{"compound": "ordered Hf0.5Ti0.5O2", "space_group": "P-4m2", "method": "MS2", "calculated smallest direct gap [eV]": 2.880}
{"compound": "ordered Si0.125Ge0.875", "space_group": "P-4m2", "system": "-1.5% axial strain in the [001] direction", "method": "M06", "calculated smallest direct gap [eV]": 1.163}
{"compound": "HfPtS4", "space_group": "P1", "method": "LC-ωPBE", "calculated smallest direct gap [eV]": 6.603}
{"compound": "Lu2ZnPtO6", "space_group": "C2/m", "system": "using the La2ZnPtO6 cell parameters", "method": "r²SCAN", "calculated smallest direct gap [eV]": 1.874}
{"compound": "Na2GaBO4", "space_group": "I-4", "method": "r²SCAN", "calculated smallest direct gap [eV]": 4.773}
{"compound": "TiPtO4", "space_group": "P2/m", "method": "r2SCAN+D3(BJ)", "remark": "doubtful: the gap is so narrow that the bands may be crossed or inverted", "calculated smallest direct gap [eV]": 0.112}
{"compound": "Cu3AgNb4O12", "space_group": "P1", "system": "at 7.5 GPa", "method": "AM05", "calculated smallest direct gap [eV]": 0.829}
{"compound": "CF-type CaAl2O4", "system": "+1.5% (001) biaxial strain", "method": "r2SCANh", "calculated smallest direct gap [eV]": 6.547}
{"compound": "ordered Hf0.25Zr0.75O2", "space_group": "P1", "method": "PBE0@PBE", "calculated smallest direct gap [eV]": 6.852}
{"compound": "Na2TlNbO4", "space_group": "I-42m", "method": "DD-RSH-CAM", "calculated smallest direct gap [eV]": 5.866}
{"compound": "MgGeTeO6", "space_group": "P312", "method": "HSE06", "calculated smallest direct gap [eV]": 4.761}
{"compound": "Sr2CoO3Cl", "space_group": "P4/nmm", "system": "no spin", "method": "HSE06", "calculated smallest direct gap [eV]": 2.620}
{"compound": "NaTaF6", "space_group": "Fm-3m", "method": "GGA-PBEsol", "calculated smallest direct gap [eV]": 6.491}
{"compound": "HgMoO4", "space_group": "P2/c", "method": "GGA-PBEsol", "calculated smallest direct gap [eV]": 1.791}
{"compound": "ScHfNO2", "space_group": "I212121", "system": "+2% (001) biaxial strain", "method": "sX-LDA", "calculated smallest direct gap [eV]": 3.381}
{"compound": "Mg3Al2O6", "space_group": "R3m", "method": "HSE06", "calculated smallest direct gap [eV]": 5.485, "directionally averaged hole effective mass (harmonic mean) [m_e]": 2.694, "isotropic shear modulus μ (Hill approximation) [GPa]": 59.74, "Hill-averaged Young's modulus [GPa]": 160.3, "elastic tensor component C11 [GPa]": 254.6, "elastic tensor component C12 [GPa]": 157.6}
{"compound": "ZnLuAlSe4", "space_group": "I-4", "method": "BEEF-vdW", "calculated smallest direct gap [eV]": 2.601}
{"compound": "C3H3BrN2O3", "space_group": "P21/m", "system": "+1% biaxial strain in the (100) plane, other dimensions held", "method": "LDA", "calculated smallest direct gap [eV]": 3.155}
{"compound": "Ag6Ge2O7", "space_group": "P21", "method": "r2SCAN+D3(BJ)", "calculated smallest direct gap [eV]": 0.400}
{"compound": "Cd3ZnS4", "space_group": "R-3m", "system": "at 4 GPa", "method": "B1WC", "calculated smallest direct gap [eV]": 1.057, "50th-percentile optical transition energy [eV]": 5.704}
{"compound": "ordered MgS0.5Se0.5", "space_group": "P3m1", "method": "WC", "calculated smallest direct gap [eV]": 2.725}
{"compound": "Bi2GeO5", "space_group": "Cmc21", "method": "vdW-DF2", "calculated smallest direct gap [eV]": 2.647, "lab value": "Bi2GeO5 (orthorhombic, Cmc21): optical gap = 3.35 eV (powder, nanostructure, from absorption edge near 370 nm, nanosheet microflowers, UV-vis diffuse reflectance)"}
{"compound": "ZnTe", "space_group": "P6422", "method": "GGA-PBEsol", "calculated smallest direct gap [eV]": 0.451, "lab value": "ZnTe (F-43m): band gap = 2.39 eV (2 K)"}
{"compound": "ScZrTaO6", "space_group": "P42nm", "system": "+0.75% shear deformation between [001] and [110]", "method": "SCAN", "calculated smallest direct gap [eV]": 3.849}